Q: What does HISS give for trigonal K2ZnSnBi2 in P3m1?
A: The calculated band gap is 0.00 eV.

Task: estimate the r2SCAN result for alpha-quartz germanium oxide in P3121 ((0001) in-plane biaxial strain of -1.5%).
Answer: static dielectric constant 6.0
In the lab, unstrained GeO2 (P42/mnm) shows a static permittivity of 14.5 (single crystal, in the basal plane, infrared reflectance).

Task: estimate the PET-OMAD-S (machine-learned potential) result for monoclinic Ag2ZnSiSSe3 in Cm ((100) biaxial strain, ε∥ = -2.4%, ε⊥ = 0).
Answer: lowest optical phonon at the zone centre (negative if imaginary) 33.48 cm⁻¹

Task: estimate the HSE06 result for Zr2Ti2CoIrSi4 in C222.
Answer: calculated band gap 0.00 eV

Task: estimate the PBEsol result for orthorhombic Cu2In in Cmcm ((001) in-plane biaxial strain of +1%).
Answer: lowest optical phonon at the zone centre (negative if imaginary) 76.67 cm⁻¹

Task: estimate the PBEsol result for monoclinic AgAlSeTe in Cc.
Answer: hole mass (harmonic mean over directions) 0.250 m_e, shear modulus (Hill average) 17.98 GPa, Young's modulus (Hill average) 48.66 GPa, Poisson's ratio (Hill average) 0.353, longitudinal speed of sound in a polycrystal 3.872 km/s and transverse speed of sound in a polycrystal 1.845 km/s

Q: What does PBEsol give for cubic ZrCoZnIn in F-43m?
A: The bulk modulus is 139 GPa.

Task: estimate the HSE06 result for Pb2SiGe3 in P3m1.
Answer: volume 28.0 Å³ per atom

Task: estimate the HSE06 result for trigonal In3BN3P in P3m1.
Answer: volume 14.7 Å³ per atom

Q: What does LDA give for La2Cu2GeSn in P-6m2?
A: The density of states within about 0.2 eV of the Fermi level is 0.420 states/eV per atom.

Q: What does LDA give for tetragonal plumbic oxide in I41/amd?
A: The density of states within about 0.2 eV of the Fermi level is 0.387 states/eV per atom.

Task: estimate the r2SCAN+D3(BJ) result for triclinic Si2MoWO10 in P-1.
Answer: highest zone-centre vibration of the computed cell 1098 cm⁻¹